{"compound": "tetragonal Ag9Cu", "space_group": "P4/mmm", "method": "r²SCAN", "remark": "without LO-TO splitting", "highest Γ-point phonon frequency [cm⁻¹]": 185}
{"compound": "cubic LiPtSiY", "space_group": "F-43m", "method": "WC", "directional harmonic mean hole mass ⟨1/m_h*⟩⁻¹ [m_e]": 0.283}
{"compound": "Rb2TeCl4I2", "space_group": "I4/mmm", "system": "at 4.5 GPa", "method": "LDA", "cell volume per atom [Å³ per atom]": 27.6}
{"compound": "CsNaTe", "space_group": "P-6m2", "method": "vdW-DF3-opt1", "single-crystal elastic constant C13 [GPa]": 6.14, "single-crystal elastic constant C33 [GPa]": 21.22, "single-crystal elastic constant C44 [GPa]": 6.74, "Hill-averaged Poisson ratio": 0.271, "longitudinal sound speed in the polycrystalline material [km s⁻¹]": 2.650, "polycrystalline transverse sound velocity [km s⁻¹]": 1.485}
{"compound": "tetragonal CoNi8", "space_group": "I4/mmm", "method": "PBEsol", "incompressibility [GPa]": 233}
{"compound": "trigonal NbP2Ti", "space_group": "P-3m1", "system": "with the lattice vectors of TiWP2", "method": "PBEsol", "density of electronic states g(E) within roughly 0.2 eV on either side of the Fermi level [states/eV per atom]": 0.640, "⟨v_F⟩ [10⁵ m/s]": 3.441, "orientationally averaged unscreened plasma frequency [eV]": 4.270, "free-carrier plasma energy in the ab plane [eV]": 4.207, "ħω_p,c [eV]": 4.393, "resistivity–mean free path product in the basal plane [10⁻¹⁶ Ω m²]": 12.23}
{"compound": "magnesium metasilicate post-perovskite", "method": "r²SCAN", "static dielectric constant κ": 14.0, "measured": "MgSiO3 (phase not stated): static permittivity = 6 (ceramic, at 1 MHz)"}
{"compound": "rhombohedral LaAlO3", "space_group": "R-3c", "method": "LDA", "static dielectric constant κ": 25.3, "measured": "static permittivity = 23 (perovskite)"}
{"compound": "tetragonal HgSe (mercury(II) selenide)", "space_group": "P4_2/mnm", "method": "PET-MAD-S 1.6 (machine-learned potential)", "ΔE_f [eV/atom]": -0.22, "measured": "HgSe (F-43m): formation enthalpy = -59.5 kJ/mol, or -0.308 eV/atom (298 K)"}
{"compound": "β-diarsenic tritelluride", "system": "+0.8% equibiaxial strain in (0001)", "method": "r2SCAN+D3(BJ)", "cell volume per atom [Å³ per atom]": 28.2, "measured": "unstrained As2Te3 (C2/m): volume = 28.25 Å³/atom (diffraction)"}
{"compound": "BaSrCdSb2", "space_group": "Cmc21", "method": "PBEsol", "lowest zone-centre optic mode frequency (negative when imaginary) [cm⁻¹]": 49.62}
{"compound": "orthorhombic BiLi3Se4", "space_group": "Cmmm", "method": "HSE06", "cell volume per atom [Å³ per atom]": 20.8}
{"compound": "orthorhombic Al3Cu2PtRu2", "space_group": "Cmm2", "method": "HSE06", "ΔE_f [eV/atom]": -0.42}
{"compound": "Hf4RhGa", "space_group": "P4/mmm", "method": "r²SCAN", "density of electronic states g(E) within roughly 0.2 eV on either side of the Fermi level [states/eV per atom]": 0.505, "orientationally averaged unscreened plasma frequency [eV]": 4.339, "free-carrier plasma energy in the ab plane [eV]": 4.873, "ħω_p,c [eV]": 3.000, "product of resistivity and electron mean free path, averaged over directions [10⁻¹⁶ Ω m²]": 14.25, "resistivity–mean free path product in the basal plane [10⁻¹⁶ Ω m²]": 11.38}
{"compound": "bismuthinite (Bi2S3)", "space_group": "Pnma", "system": "+1.5% biaxial strain in the (100) plane, other dimensions held", "method": "sX-LDA", "calculated direct band gap [eV]": 1.728, "measured": "Bi2S3 (Pnma): smallest direct gap = 1.7 eV (electrodeposited film)"}
{"compound": "SnHg2ZnTe4", "space_group": "P-4m2", "method": "HSE06", "remark": "without LO-TO splitting", "highest Γ-point phonon frequency [cm⁻¹]": 170}
{"compound": "hexagonal K2CO3 (salt of tartar)", "space_group": "P6_3/mcm", "method": "GLLB-SC", "calculated E_gap [eV]": 8.50}
{"compound": "tetragonal As2PbZn", "space_group": "I-42d", "system": "2 GPa", "method": "r²SCAN", "remark": "without LO-TO splitting", "highest Γ-point phonon frequency [cm⁻¹]": 248}
{"compound": "tetragonal As4Cu3ReV4", "space_group": "I4mm", "method": "PBEsol", "polycrystalline transverse sound velocity [km s⁻¹]": 1.915, "Θ_D (elastic) [K]": 267.3}
{"compound": "PtAsS", "space_group": "Pmn21", "method": "r²SCAN", "cell volume per atom [Å³ per atom]": 18.5}
{"compound": "monoclinic SSe2", "space_group": "C2", "system": "+0.5% equibiaxial strain in (010)", "method": "r2SCAN+rVV10", "remark": "doubtful: it relaxed to a cell whose proportions differ from the given one's by over 8%", "cell volume per atom [Å³ per atom]": 26.1}
{"compound": "hexagonal FeGa2Si", "space_group": "P6_3/mmc", "system": "with the lattice vectors of FeAl2Si", "method": "PBEsol", "lowest zone-centre optic mode frequency (negative when imaginary) [cm⁻¹]": 93.48}
{"compound": "cubic MoRhZr2", "space_group": "Fm-3m", "method": "r²SCAN", "ΔE_f [eV/atom]": -0.46}
{"compound": "monoclinic Al2Co2Ru", "space_group": "C2/m", "method": "PBEsol", "density of electronic states g(E) within roughly 0.4 eV on either side of the Fermi level [states/eV per atom]": 0.868, "spin polarization P close to the Fermi level [%]": -35.72, "max. Γ phonon freq. (computed cell) [cm⁻¹]": 415.5, "largest atomic spin magnetic moment [Bohr magnetons]": 1.344}
{"compound": "tetragonal Ag2CuIn", "space_group": "I4/mmm", "method": "r²SCAN", "density of electronic states g(E) within roughly 0.2 eV on either side of the Fermi level [states/eV per atom]": 0.291, "⟨v_F⟩ [10⁵ m/s]": 12.18}
{"compound": "orthorhombic MoSiV2", "space_group": "Ama2", "method": "HSEsol", "calculated E_gap [eV]": 0.00}
{"compound": "monoclinic MgP4 (magnesium tetraphosphide)", "space_group": "P2_1/c", "method": "BEEF-vdW", "cell volume per atom [Å³ per atom]": 20.0, "measured": "volume = 19.46 Å³/atom (diffraction)"}
{"compound": "tetragonal AuB", "space_group": "I4/mmm", "method": "BEEF-vdW", "cell volume per atom [Å³ per atom]": 14.9}
{"compound": "AgBiW2O8", "space_group": "I-4", "method": "PBEsol", "calculated direct band gap [eV]": 2.458}
{"compound": "orthorhombic OSc2", "space_group": "Fddd", "method": "r²SCAN", "cell volume per atom [Å³ per atom]": 15.5}
{"compound": "rhombohedral CsIF6 (cesium hexafluoroiodate(V))", "space_group": "R-3", "system": "-1% equibiaxial strain in (10-10)", "method": "PBEsol", "static dielectric constant κ": 7.6}
{"compound": "tetragonal OPScZn", "space_group": "P4/nmm", "system": "with the lattice vectors of YZnPO", "method": "LAK", "calculated E_gap [eV]": 0.95}